Calculated properties

Within PBE+D3(BJ), 1T-PtSe2 (space group P-3m1) (-1% uniaxial strain along [0001]) is found to have a cell length a of 3.778 Å, a length of lattice vector c of 4.772 Å, a ρ_calc of 9.937 g/cm^3, an average nearest-neighbor distance of 2.526 Å, a shortest center-to-vertex distance in the Se coordination polyhedron of 2.526 Å and a maximum first-shell bond length around selenium of 2.526 Å. Experiment gives unstrained PtSe2 (1T bulk, P-3m1) a = 3.727 Å. Experiment gives unstrained PtSe2 (P-3m1) a density of 9.53 g/cm³.